Q: What does vdW-DF-cx give for TaMoSe3Te (P3m1)?
A: The cell volume per atom is 22.2 Å^3/atom.

Task: estimate the PBEsol result for K2WCuF6 (Fm-3m, No. 225).
Answer: cell volume per atom 15.0 Å^3/atom

Q: What does GFN1-xTB (tight binding) give for WMoSe4 (P-3m1) (-1.5% uniaxial strain along [11-20])?
A: The cell volume per atom is 19.1 Å^3/atom.

Q: What does rVV10+SOC give for In2Al4N3Sb3 (P3m1) (at 6 GPa)?
A: The cell volume per atom is 18.2 Å^3/atom.

Task: estimate the revTPSS result for InAlN2 (R3m, No. 160) (-1.6% strain applied along the [0001] axis).
Answer: cell volume per atom 13.0 Å^3/atom

Q: What does PBEsol give for CsW3Cl9 (P-3, No. 147) (-0.8% (0001) biaxial strain)?
A: The cell volume per atom is 25.9 Å^3/atom.

Task: estimate the PBE result for MoRu (P-6m2, No. 187).
Answer: cell volume per atom 14.9 Å^3/atom

Task: estimate the PBE+D3(BJ) result for WSTe (R3m).
Answer: cell volume per atom 20.3 Å^3/atom

Q: What does MACE-MPA-0 (machine-learned potential) give for Al4O5 (Cmcm, No. 63) (at a pressure of 5 GPa)?
A: The cell volume per atom is 10.3 Å^3/atom.

Q: What does PBEsol give for TlAlSe2 (I4/mcm, No. 140) (+0.75% (100) biaxial strain)?
A: The cell volume per atom is 25.5 Å^3/atom.

Task: estimate the PBE result for SnO2 (R32).
Answer: cell volume per atom 27.0 Å^3/atom
In experiments on SnO2 (P42/mnm), the volume is 11.91 Å³/atom (diffraction).

Task: estimate the PET-OMAD-S (machine-learned potential) result for Sn4GeSi7 (Pm, No. 6) (-1% (001) biaxial strain).
Answer: cell volume per atom 24.1 Å^3/atom

Q: What does PBE give for HgCdSSe (P3m1, No. 156)?
A: The cell volume per atom is 28.3 Å^3/atom.

Q: What does MACE-MPA-0+D3(BJ) (machine-learned potential) give for LiNbO3 (C2/m, No. 12) (-1% (001) biaxial strain)?
A: The cell volume per atom is 11.8 Å^3/atom.
Experiment gives unstrained LiNbO3 (R3c) a volume of 10.63 Å³/atom (293 K, diffraction).

Task: estimate the r²SCAN result for RbCuTiN2 (P-4m2, No. 115).
Answer: cell volume per atom 16.7 Å^3/atom

Task: estimate the MACE-MPA-0+D3(BJ) (machine-learned potential) result for Hf2ZrSnS8 (P2/m, No. 10) (+1.2% (001) biaxial strain).
Answer: cell volume per atom 22.3 Å^3/atom

Task: estimate the MACE-MPA-0 (machine-learned potential) result for Pd2Ni2GeSi3 (Pm, No. 6) (-1% (001) biaxial strain).
Answer: cell volume per atom 13.6 Å^3/atom

Task: estimate the PBEsol result for NaMnF3 (Pm-3m).
Answer: cell volume per atom 13.9 Å^3/atom
As measured, NaMnF3 (Pnma) has a volume of 12.76 Å³/atom (diffraction).

Q: What does PET-OMAD-S (machine-learned potential) give for Ti2NbMoAl12 (Pmmm, No. 47) (-1.5% (100) biaxial strain)?
A: The cell volume per atom is 15.1 Å^3/atom.

Q: What does r²SCAN give for YTaO4 (Pmn21, No. 31)?
A: The cell volume per atom is 21.9 Å^3/atom.
In the lab, YTaO4 (P2/c) shows a volume of 12.25 Å³/atom (diffraction).

Task: estimate the GFN1-xTB (tight binding) result for WZrSe4 (P-6m2, No. 187).
Answer: cell volume per atom 21.3 Å^3/atom

Q: What does GFN1-xTB (tight binding) give for Ga2AlPAs2 (Cm, No. 8) (-1% (001) biaxial strain)?
A: The cell volume per atom is 22.5 Å^3/atom.

Task: estimate the PBE+U result for GdIr2Cd2Al8 (Cmcm, No. 63).
Answer: cell volume per atom 17.2 Å^3/atom

Task: estimate the PET-OMat-S (machine-learned potential) result for MoRu4 (P-6m2, No. 187) (-1% (0001) biaxial strain).
Answer: cell volume per atom 14.0 Å^3/atom

Task: estimate the PBEsol result for MnIr2NiAl4 (Cmmm).
Answer: cell volume per atom 12.8 Å^3/atom

Task: estimate the PET-OMAD-S (machine-learned potential) result for Li2InSn (Fm-3m, No. 225) (at a pressure of 8 GPa).
Answer: cell volume per atom 16.3 Å^3/atom

Task: estimate the PBE+D3(BJ) result for MgCdZn2Te4 (P-4m2, No. 115).
Answer: cell volume per atom 30.9 Å^3/atom

Q: What does PBE give for ZnCdV2O7 (C2, No. 5) (C2 configuration, 100% heteroatomic pairs)?
A: The cell volume per atom is 13.6 Å^3/atom.

Task: estimate the r²SCAN+rVV10 result for CePdSn (F-43m, No. 216).
Answer: cell volume per atom 24.6 Å^3/atom
When CePdSn (Pnma) is measured, the volume is 23.61 Å³/atom (diffraction).

Q: What does PBEsol give for zinc-blende HfC?
A: The cell volume per atom is 15.6 Å^3/atom.

Task: estimate the r²SCAN result for Ta5C3 (P63/mcm, No. 193).
Answer: cell volume per atom 12.5 Å^3/atom

Q: What does PET-MAD-S 1.6 (machine-learned potential) give for SnGe3S4 (C2/m)?
A: The cell volume per atom is 21.5 Å^3/atom.